{"compound": "CuNiCo2", "space_group": "P3m1", "method": "DFT-PBEsol", "V/N [Å^3/atom]": 10.6}
{"compound": "MgRuIrSn", "space_group": "F-43m", "system": "(110) surface, 8.9 Å film", "method": "DFT (LDA)", "density of states within about 0.2 eV of the Fermi energy [states/eV per atom]": 0.761}
{"compound": "Nb3TaBa5O15", "space_group": "P3m1", "method": "MACE-MPA-0 (machine-learned potential)", "V/N [Å^3/atom]": 15.0}
{"compound": "Ti2SnO6", "space_group": "P-31m", "system": "(11-20) surface, 10.0 Å film", "method": "hybrid DFT (HSE06)", "electron affinity [eV]": 4.63}
{"compound": "V4O9N", "space_group": "P1", "system": "intermediate pair configuration", "method": "PET-OMat-S+D3(BJ) (machine-learned potential)", "pair interaction energy (negative = attractive) [eV]": -3.259}
{"compound": "OsBa2H6", "space_group": "Fm-3m", "system": "(111) surface, 4.6 Å thick film", "method": "N12-SX", "electron affinity [eV]": 1.15}
{"compound": "CuSrP", "space_group": "P-6m2", "method": "PET-OMat-S (machine-learned potential)", "remark": "without LO-TO splitting", "highest optical phonon frequency at Γ [cm^-1]": 258}
{"compound": "TaTe3", "space_group": "P21/m", "system": "sheet, 1 layer", "method": "HSE06+D3(BJ)", "calculated E_gap [eV]": 0.00}
{"compound": "BiMnCuSe3", "space_group": "P21/m", "system": "(100) surface, 15.1 Å thick film", "method": "hybrid DFT (HSE06)", "remark": "not the ground state", "magnetic moment [μB/atom]": 0.83}
{"compound": "Al3PdZr2", "space_group": "P63/mmc", "system": "Li_Pd center, 1 out of 6", "method": "DFT-PBEsol", "substitution energy E_sub [eV]": 1.95}
{"compound": "delta-Ni2Al3", "system": "Cr_Ni center, 1 out of 12", "method": "v2-sregTM", "density of states within about 0.4 eV of the Fermi energy [states/eV per atom]": 0.326, "spin polarisation in the vicinity of the Fermi level [%]": -1.72, "total magnetization of the cell [Bohr magnetons]": 3.251, "largest local magnetic moment (spin contribution) [Bohr magnetons]": 2.793}
{"compound": "Rb2TeCl6", "space_group": "I4/m", "system": "(101) surface, 5.9 Å thick film", "method": "DFT-PBEsol", "electron affinity [eV]": 3.46}
{"compound": "FeMn5Ge3", "space_group": "P63/mcm", "system": "V_Ge⁰ center, 36-site supercell, all Δμ = 0 relative to the elemental phases", "method": "DFT-PBEsol", "formation energy E_f [eV]": 0.47}
{"compound": "B20 NiSi", "space_group": "P213", "system": "Bi_Si center, 1 out of 16", "method": "DFT-PBEsol", "substitution energy E_sub [eV]": 3.23}
{"compound": "RhNiCu2", "space_group": "I-4m2", "method": "DFT (r2SCAN)", "V/N [Å^3/atom]": 11.9}
{"compound": "Pd8ZnIn2", "space_group": "C2/m", "method": "DFT (r2SCAN)", "V/N [Å^3/atom]": 15.6}
{"compound": "Sc2Ir3Sn2", "space_group": "R3m", "system": "neutral Ir vacancy (site 3 of 3), 28-atom cell, from the pure elements", "method": "DFT (r2SCAN)", "formation energy E_f [eV]": 0.89}
{"compound": "Ge2Sb2Se5", "space_group": "P-3m1", "system": "freestanding sheet, 2-layer", "method": "DFT (r2SCAN)", "valence band maximum below the vacuum level [eV]": 5.01}
{"compound": "Mo2S3Se", "space_group": "P1", "method": "HSE06+D3", "calculated E_gap [eV]": 1.51, "measured": "Mo2S3Se (alloy, P63/mmc): optical gap 1.79 eV (1 layer, photoluminescence)"}
{"compound": "In4AlN2As3", "space_group": "R3m", "system": "(11-20) surface, 3.9 Å film", "method": "r2SCAN+rVV10", "electron affinity [eV]": 3.51}
{"compound": "La2NiTiO6", "space_group": "P21/c", "system": "(010) surface, 11.1 Å film", "method": "DFT-PBEsol", "electron affinity [eV]": 4.19}
{"compound": "IrIn", "space_group": "C2/m", "system": "(010) surface, 4.4 Å film", "method": "DFT (r2SCAN)", "calculated E_gap [eV]": 0.00}
{"compound": "Y8GeP3Te4", "space_group": "R-3m", "system": "V_Y⁰ center (next to 1 Ge, 2 P and 3 Te), 32-site supercell, all Δμ = 0 relative to the elemental phases", "method": "DFT-PBEsol", "remark": "doubtful", "formation energy E_f [eV]": 3.72}
{"compound": "half-Heusler CuMgSb", "space_group": "F-43m", "system": "(110) surface, 6.5 Å thick film", "method": "DFT (r2SCAN)", "E_surf [J/m^2]": 0.87}
{"compound": "MoCs2OBr5", "space_group": "I4mm", "system": "(100) surface, 15.0 Å thick film", "method": "DFT-PBEsol", "magnetic moment [μB/atom]": 0.11}
{"compound": "La2Ru2Ir2AsP3", "space_group": "C2", "method": "MACE-MPA-0 (machine-learned potential)", "ω_max(Γ) of the simulation cell [cm^-1]": 340.1, "ΔE_mix vs. I-4m2 LaRuIrAs2 and I-4m2 LaRuIrP2 [meV atom⁻¹]": -13.90}
{"compound": "SnTiPbBaO6", "space_group": "Pmmm", "method": "DFT-PBEsol", "compression modulus [GPa]": 171}
{"compound": "GaAg8Ca3", "space_group": "Cm", "system": "V_Ca⁰ center (next to 12 Ag, 3 Ca and 1 Ga), 36-site supercell, all Δμ = 0 relative to the elemental phases", "method": "DFT (r2SCAN)", "formation energy E_f [eV]": 1.53}
{"compound": "AsS2", "space_group": "P21", "system": "Ga substituting for S (site 3 of 8), 1 in 16", "method": "hybrid DFT (HSE06)", "remark": "doubtful: it includes the strain energy of another functional's geometry", "substitution energy E_sub [eV]": 0.60}
{"compound": "MoIr3", "space_group": "P63/mmc", "system": "Pd substituting for Ir, 1 in 18", "method": "DFT (r2SCAN)", "density of states within about 0.4 eV of the Fermi energy [states/eV per atom]": 0.640}
{"compound": "Sb4Te3", "space_group": "R-3m", "system": "Ta_Sb center (6-fold site), 1 out of 16", "method": "TM", "total magnetization of the cell [Bohr magnetons]": 1.996, "largest local magnetic moment (spin contribution) [Bohr magnetons]": 0.974}
{"compound": "Zn3Ag4Zr2", "space_group": "Fmmm", "method": "SevenNet-l3i5 (machine-learned potential)", "remark": "without LO-TO splitting", "highest optical phonon frequency at Γ [cm^-1]": 254}